Computed values

## Mg₃Sb₂O₈ (space group R3̄m)
PBEsol results
cell volume per atom: 12.0 A^3/atom

## Bi (space group I4/mmm)
r2SCAN results
remark: doubtful: it relaxed to a cell whose proportions differ from the given one's by over 8%
cell volume per atom: 31.9 A^3/atom
experiment: Bi (R-3m): volume 34.99 Å³/atom (4 K, diffraction)

## Ge4AsP3 (space group I4mm)
SevenNet-0 (machine-learned potential) results
cell volume per atom: 19.6 A^3/atom

## ZrCu2In (space group Fm-3m), at 8 GPa
TPSS results
cell volume per atom: 15.4 A^3/atom
experiment: ZrCu2In (Fm-3m) at ambient pressure: volume 16.15 Å³/atom (diffraction)

## Ti3AuN (space group Pm-3m), +1% biaxial strain in the (001) plane
r2SCAN results
cell volume per atom: 14.1 A^3/atom

## La3In2 (space group Immm), -1.2% biaxial strain in the (010) plane
r2SCAN results
cell volume per atom: 31.7 A^3/atom

## TeOF₂ (space group P1)
r2SCAN+D3(BJ) results
cell volume per atom: 15.0 A^3/atom
experiment: TeOF2 (P21): volume 15.07 Å³/atom (diffraction)

## BiSbSe₃ (space group Pmn2₁)
HSE06+D3(BJ) results
cell volume per atom: 26.1 A^3/atom

## Pb2AlTaO6 (space group Fm-3m), -1% biaxial strain in the (001) plane
PBEsol results
cell volume per atom: 11.9 A^3/atom

## NaDyS₂ (space group R3̄m)
HSE06 results
cell volume per atom: 22.7 A^3/atom

## TlInZnSiTe₄ (space group I222)
BEEF-vdW results
cell volume per atom: 32.6 A^3/atom

## Tl₃NbO₄ (space group Imm2), under 6 GPa
PBEsol results
cell volume per atom: 17.8 A^3/atom

## RhGa3 (space group Pm-3m)
SCAN results
cell volume per atom: 14.5 A^3/atom
experiment: RhGa3 (Cmc21): volume 15.56 Å³/atom (diffraction)

## ordered Cu₃Al₀.₅Ga₀.₅ (space group P6̄m2)
r2SCAN+SOC results
cell volume per atom: 12.1 A^3/atom

## K₄AuCl₃ (space group Pm3̄m)
HSE06 results
cell volume per atom: 34.0 A^3/atom

## Ir₂Rh₃Al₅ (space group P4/mmm)
PBEsol results
cell volume per atom: 13.2 A^3/atom

## γ''-NbNi₃, under uniaxial strain of +1% in the [110] direction
HSE06 results
cell volume per atom: 12.0 A^3/atom
experiment: unstrained NbNi3 (I4/mmm): volume 12.14 Å³/atom (diffraction)

## ZrNiCu₄ (space group F4̄3m)
PET-OMat-S (machine-learned potential) results
cell volume per atom: 13.3 A^3/atom

## HfGaSi (space group Imma)
PBEsol results
cell volume per atom: 15.8 A^3/atom

## L12 TiPd₃ (space group Pm3̄m), under uniaxial strain of -3% in the [111] direction
MEAM (force field) results
cell volume per atom: 14.8 A^3/atom
experiment: unstrained TiPd3 (Pm-3m): volume 13.94 Å³/atom (diffraction)

## Nb₃W₃AlSn (space group R3)
OFR2 results
cell volume per atom: 16.7 A^3/atom

## 3R-WS₂ (space group R3m), under 1 GPa
rev-vdW-DF2 results
cell volume per atom: 17.6 A^3/atom
experiment: WS2 (R3m) at ambient pressure: volume 17.74 Å³/atom (diffraction)

## Zr4Sc2C3 (space group C2/m)
LDA results
cell volume per atom: 16.5 A^3/atom

## Hf2Nb2N3 (space group Imm2)
r2SCAN+SOC results
cell volume per atom: 12.6 A^3/atom